DFT results

Q: What does GGA-PBEsol give for tetragonal NiAlLa2O6 in P4/mmm (remark: doubtful)?
A: The highest spin moment of any atom is 0.157 μB.

Task: estimate the LDA result for monoclinic ZrHfCo4Si4 in C2/m.
Answer: electronic DOS in a window of about ±0.2 eV centered on the Fermi energy 0.542 states/eV per atom

Task: estimate the MACE-MPA-0 (machine-learned potential) result for tetragonal IrSrBaO4 in I4mm (+3% shear strain between [110] and [001]).
Answer: energy relative to the unstrained structure 1.768 meV per atom and shear stress 1.252 GPa

Q: What does LDA give for orthorhombic silver nitrite in Imm2 (+2.4% uniaxial strain along [100])?
A: The lowest optical-branch frequency at the BZ center (negative for an imaginary mode) is 17.85 cm-1.

Task: estimate the PET-MAD-S 1.6 (machine-learned potential) result for tetragonal Pd8PI in P-4 (+2% uniaxial strain along [110]).
Answer: energy relative to the unstrained structure 2.161 meV per atom and uniaxial stress (+ tensile, − compressive) 2.128 GPa

Task: estimate the rev-vdW-DF2 result for tetragonal bismuth ferrite in P4mm (at 3 GPa).
Answer: highest spin moment of any atom 3.610 μB
When BiFeO3 (R3c) at ambient pressure is measured, the ordered moment is 3.8 μB (for Fe, approximate).

Q: What does r²SCAN give for Cu in Fm-3m?
A: The electronic DOS in a window of about ±0.2 eV centered on the Fermi energy is 0.284 states/eV per atom and the energy relative to the P63/mmc phase is -3.86 meV per atom.

Q: What does LDA give for a 2D sheet of lead(II) oxide (+2% biaxial strain in its plane)?
A: The energy relative to the unstrained structure is 5.591 meV per atom and the average in-plane stress (tensile positive) is 1.107 N/m.

Task: estimate the GGA-PBEsol result for tetragonal Ti2KCP in P4mm (-2.25% biaxial strain in the (110) plane).
Answer: perpendicular strain ε⊥ along the (110) normal 0.847 %

Q: What does bond-order (force field) give for cubic zinc telluride (-0.75% biaxial strain in the (001) plane)?
A: The mean atomic volume is 27.2 Å3/atom.
In experiments on unstrained ZnTe (F-43m), the volume is 28.22 Å³/atom (diffraction).

Q: What does GGA-PBE give for trigonal ScYCe2O6 in P3m1?
A: The highest spin moment of any atom is 0.832 μB.

Task: estimate the r²SCAN result for rhombohedral ZrHfSe4 in R-3m.
Answer: mass density 7.275 g/cc, mean distance to the closest neighbouring atom 2.668 angstrom, unit-cell edge length a 4.994 angstrom, c 18.56 angstrom and avg. NN distance at the Se site (4 neighbors) 2.853 angstrom